Simulation summary

With SevenNet-l3i5+D3(BJ) (machine-learned potential), we obtain for SiZr2GeO8 in Pmm2, orthorhombic a V/N of 10.5 Å³/atom.
With DFT (PBEsol), we obtain for InAg7O4 in C2/m, monoclinic (+1.5% equibiaxial strain in (001)) a V/N of 17.7 Å³/atom.
Calculations on Ba3Ti2SnO9 in Cmmm with CHGNet 0.3.0+D3(BJ) (machine-learned potential) yield a V/N of 13.4 Å³/atom.
With MACE-MPA-0 (machine-learned potential), we obtain for CsLiO in P63/mmc, hexagonal a V/N of 18.3 Å³/atom.
Calculations on Li4TeO5 in P-1, triclinic (-4.5% equibiaxial strain in (010)) with MACE-MPA-0 (machine-learned potential) yield a V/N of 9.1 Å³/atom. When unstrained Li4TeO5 (P-1) is measured, the volume is 9.12 Å³/atom (diffraction).
Calculations on cubic PTO in Pm-3m, cubic with RPBE yield a V/N of 12.8 Å³/atom. Measurements on PbTiO3 (P4mm) find a volume of 12.68 Å³/atom (298 K, diffraction).
With PET-OMat-S (machine-learned potential), we obtain for Ta5Cr3Al2C6 in P3m1, trigonal (+3% equibiaxial strain in (0001)) a V/N of 12.4 Å³/atom.
With DFT (PBEsol), we obtain for VTaO4 in Cmmm, orthorhombic (at 20 GPa) a V/N of 10.1 Å³/atom.
With DFT (PBEsol), we obtain for rock-salt germanium monoselenide a V/N of 21.4 Å³/atom. In experiments on GeSe (Pnma), the volume is 22.91 Å³/atom (diffraction).
With MACE-MPA-0 (machine-learned potential), we obtain for ordered Mo5Ge1.5Si1.5 in Fmm2, orthorhombic (-2.4% strain applied along the [100] axis) a V/N of 14.4 Å³/atom.
Calculations on CuInNF in P3m1, trigonal with WC yield a V/N of 15.3 Å³/atom.
Calculations on Ti2NbCo4Al5 in Pm (-1.5% biaxial strain in the (100) plane) with DFT (PBEsol) yield a V/N of 13.2 Å³/atom.